chalcopyrite ZnSnP2 (space group I-42d), -3% uniaxial strain along [001] / SevenNet-0 (machine-learned potential) / volume per atom 23 Å^3/atom
Lu4Ni13C4 (space group Cmmm) / PBE / volume per atom 13 Å^3/atom
InTe (space group P6_3/mmc), biaxially strained by -3.6% in the (0001) plane / PET-OMAD-S+D3(BJ) (machine-learned potential) / volume per atom 31 Å^3/atom; vs observed: unstrained InTe (Fm-3m): volume 29.22 Å³/atom (diffraction)
NbRu (space group P4/mmm), at 6 GPa / rSCAN / volume per atom 15 Å^3/atom; vs observed: NbRu (P4/mmm) at ambient pressure: volume 15.21 Å³/atom (diffraction)